Computed values

| crystal | symmetry | system | observed | method | remark | result |
|---|---|---|---|---|---|---|
| AgCuBi | I4/mmm | -2.4% uniaxial strain along [100] | - | SCAN+rVV10 | - | volume 19.4 Å³/atom |
| MnNaSi2O6 clinopyroxene | - | spins ferromagnetic | - | r²SCAN | - | magnetic moment 0.40 μB per atom |
| tetragonal ZnPb2Ge2O7 | P-421m, No. 113 | at 6 GPa | - | PBEsol | - | median optical excitation energy 7.066 eV |
| tetragonal AlCuFe2C | P4/mmm, No. 123 | - | - | PBEsol | - | formation enthalpy -0.05 eV/atom |
| cubic PtIrMnMg | F-43m, No. 216 | - | - | LDA | not the ground state | volume 13.8 Å³/atom |
| tetragonal Zr3GeO8 | I-42m, No. 121 | - | - | WC | - | hole conductivity effective mass (directional harmonic mean) 1.918 m_0 |
| tetragonal MnN | I4/mmm, No. 139 | +1% biaxial strain in the (001) plane | unstrained MnN (I4/mmm): a = 2.994, c = 4.175 Å (synchrotron powder X-ray diffraction) | PBEsol | - | a 2.933 Å; lattice constant c 4.024 Å; density 6.616 g cm⁻³; mean NN distance 2.012 Å; min. N–1NN distance 2.012 Å; maximum distance from N to its first-shell neighbors 2.074 Å |
| Ag2Li2TiS4 | Cm | - | - | MS-B86bl | doubtful: it includes the strain energy of another functional's geometry | energy difference ΔE with respect to the I-42m ordered configuration -26.44 meV atom⁻¹ |
| triclinic C2H6N10O2 | P-1, No. 2 | - | - | HSEsol | - | calculated direct band gap 4.718 eV |
| trigonal PbTiScN | P-3m1, No. 164 | - | - | r²SCAN | - | formation enthalpy -1.20 eV/atom |
| monoclinic SbI2 | C2/m, No. 12 | - | - | rev-vdW-DF2 | - | average Sb-site bond length (3 nearest neighbors) 3.049 Å |
| W2Ta3Ni | P4/mmm | - | - | r²SCAN | - | volume 16.0 Å³/atom |
| rhombohedral TiAl2BaO6 | R3, No. 146 | R3 order with 33% unlike pairs | - | rigid-ion Morse (force field) | - | total energy minus that of the R-3 configuration in which 67% of pairs are unlike 121.5 meV atom⁻¹ |
| tetragonal Sn2Ir2La | I4/mmm, No. 139 | on the lattice of LaIr2Ga2 | - | HSE06 | - | C33 415.4 GPa; C44 83.16 GPa; ν_VRH 0.355; longitudinal wave velocity of the polycrystalline aggregate 5.197 km s⁻¹; speed of sound (shear waves, polycrystal) 2.462 km s⁻¹; elastic-constant Debye temperature T_D 310.1 K |
| rhombohedral Bi2ZnK2Cs2 | R-3m, No. 166 | - | - | HSE06 | - | formation enthalpy -0.43 eV/atom |
| orthorhombic Ta2CuO6 | Cmmm, No. 65 | - | - | PBEsol+DMFT | - | largest long-lived d-shell local moment in the paramagnetic state 0.931 μB; maximum equal-time d-shell moment 0.976 μB |
| orthorhombic Al6Pt2CaSr | Amm2, No. 38 | - | - | PET-OMat-S (machine-learned potential) | - | formation enthalpy -0.68 eV/atom |
| purple plague (Al2Au) | Fm-3m, No. 225 | - | Debye temperature 297 K (CaF2 type, calorimetric, from 1.4-4.2 K heat capacity, low-temperature calorimetry) | PET-OMAD-S (machine-learned potential) | - | longitudinal wave velocity of the polycrystalline aggregate 4.414 km s⁻¹; speed of sound (shear waves, polycrystal) 2.171 km s⁻¹; elastic-constant Debye temperature T_D 276.7 K |
| trigonal Al4Ga2N5P | P3m1, No. 156 | - | - | PBEsol | - | reflectance at 589 nm 14.60 %; index of refraction at 589 nm 2.226; 589 nm extinction coefficient 0.139; index of refraction at 193 nm 2.441; 193 nm extinction coefficient 1.518 |
| trigonal AgScSe2 | P-3m1, No. 164 | +1.5% biaxial strain in the (10-10) plane | - | PET-OMat-S (machine-learned potential) | - | E(ε) − E(0) 2.467 meV atom⁻¹; mean in-plane normal stress in the tension-positive convention 1.094 GPa |
| trigonal SnZrSe2Te2 | P-3m1, No. 164 | on the lattice of ZrPtSe2Te2 | - | r2SCAN+rVV10 | - | mean NN distance 2.779 Å; average Sn-site bond length (6 nearest neighbors) 2.700 Å |
| hexagonal NiRu9 | P-6m2, No. 187 | -1.2% biaxial strain in the (0001) plane | - | GFN1-xTB (tight binding) | - | E(ε) − E(0) 5.481 meV atom⁻¹; mean in-plane normal stress in the tension-positive convention -5.538 GPa |
| orthorhombic Nb5B6 | Cmmm, No. 65 | +0.5% biaxial strain in the (001) plane | - | r²SCAN | - | a 3.170 Å; length of lattice vector b 22.91 Å; lattice constant c 3.293 Å; density 7.353 g cm⁻³; mean NN distance 2.104 Å; min. Nb–1NN distance 2.373 Å |
| SnMgS2 | I-42d | - | - | HSE06 | - | electron band mass 0.49 m_0 |
| monoclinic Al6Ga2N4Sb3As | Cm, No. 8 | +1.5% uniaxial strain along [010] | - | r²SCAN | - | N(E) within ~0.4 eV of E_F 0.186 states/eV per atom; E(ε) − E(0) 0.879 meV atom⁻¹; applied uniaxial stress (σ > 0 for tension) 1.287 GPa |
| tetragonal GaAlIr2Fe2Ti2 | P-4m2, No. 115 | - | - | r²SCAN | - | a 4.210 Å; lattice constant c 5.956 Å; density 10.83 g cm⁻³; mean NN distance 2.573 Å |
| monoclinic Rh2CrTe4 | C2/m, No. 12 | -2% biaxial strain in the (100) plane | - | r²SCAN | - | magnetic moment 0.53 μB per atom |
| monoclinic C18H16Se2 | P21/c, No. 14 | - | - | HSE06+D3(BJ) | - | calculated direct band gap 3.329 eV |
| Hg3HfSe2Br6 | P21/c | - | - | PBEsol | - | calculated band-gap energy 2.08 eV |
| Ti4GeN2 | Cmcm | - | - | r²SCAN | - | maximum distance from Ti to its first-shell neighbors 2.200 Å |
| orthorhombic Pb2CaSrS4 | Imma, No. 74 | - | - | PBEsol | doubtful | electron band mass 0.32 m_0 |
| tetragonal FeW2B2 | P4/mbm, No. 127 | - | - | r2SCAN+SOC | - | magnetic moment 0.42 μB per atom |